DFT results

According to DFT-LDA, a neutral interstitial boron atom (B_i) in ZrTa2C3 (Immm, No. 71) (30-atom simulation cell) has a density of states within about 0.4 eV of the Fermi level of 0.265 states/eV per atom.
At the DFT-LDA level, the neutral germanium self-interstitial (Ge_i) in AuCu2GeTe4 (I-42m, No. 121) (32-atom cell, chemical potentials of the pure elements) (remark: doubtful: it includes the strain energy of another functional's geometry) shows a formation energy of 0.2 eV.
According to rMS-RPBEl, HfZr2 (P6/mmm, No. 191) (remark: doubtful: it includes the strain energy of another functional's geometry) has a formation energy of 0.0 eV/atom.
At the optPBE-vdW level, Ba3Au9Sn2 (C2/m, No. 12) shows a density of states within about 0.4 eV of the Fermi level of 0.351 states/eV per atom.
At the r2SCAN meta-GGA level, lithium incorporated on the gold sublattice (Li_Au) (12-fold site) in Au4AgCu2 (Pbam, No. 55) (1/16 substitution) shows a density of states within about 0.4 eV of the Fermi level of 0.277 states/eV per atom.
At the HSE06 hybrid DFT level, selenium incorporated on the chlorine sublattice (Se_Cl) in Rb2TiCl4Br2 (I4/mmm, No. 139) (1/16 substitution) shows a substitution energy of 2.6 eV.
At the HSE03 level, Ba2SrReO6 (C2/m, No. 12) shows a density of states within about 0.2 eV of the Fermi level of 0.494 states/eV per atom.
At the DFT-LDA level, a (100)-oriented surface of MgZrSn (P4/nmm, No. 129) (10.2 Å thick layer) (remark: doubtful: it includes the strain energy of another functional's geometry) shows a surface energy of 1.4 J/m2.
At the HSE06 hybrid DFT level, Sn substituting for Cr (next to 2 Cr and 6 V) in V3Cr3Mn2 (Pmmm) (1 in 12) shows a substitution energy of 0.0 eV.
According to HISS, a neutral H interstitial in Ag2SnGeTe4 (Fmm2) (32-atom cell) has a density of states within about 0.4 eV of the Fermi level of 0.141 states/eV per atom.
At the PBEsol+D3(BJ) level, a neutral interstitial fluorine atom (F_i) in Mg2Zn2S3Te (P3m1, No. 156) (32-atom simulation cell) (remark: doubtful: the moment doesn't fit the electron count, so bands are partly filled on this k-mesh) shows a net spin moment of the cell of 0.556 μB and a largest spin moment on one atom of 0.137 μB.
According to DFT-LDA, Cs2ZnSnTe4 (I-42m, No. 121) has a calculated smallest direct gap of 1.248 eV.
In experiments on SiO2 (P6222), the volume is 13.23 Å³/atom (diffraction). According to MACE-MPA-0+D3(BJ) (machine-learned potential), high quartz (silicon dioxide) has a volume of 14 Å³/atom.
At the DFT (PBEsol) level, the (001) surface of TiPt (Pnma) (10.9 Å film) shows a calculated band gap of 0.0 eV.
At the BEEF-vdW level, a neutral O vacancy (site 3 of 3) in CaMg3O4 (Pmmm) (32-atom cell, from the pure elements) shows a formation energy of 6.7 eV.
At the TM level, a neutral vacancy on the titanium sublattice (V_Ti) in TiMnFe4 (F-43m, No. 216) (24-atom simulation cell) (remark: doubtful) shows a density of states within about 0.4 eV of the Fermi level of 0.981 states/eV per atom, a spin polarisation near the Fermi level of 12.36 %, a net spin moment of the cell of 39.61 μB and a largest spin moment on one atom of 3.325 μB.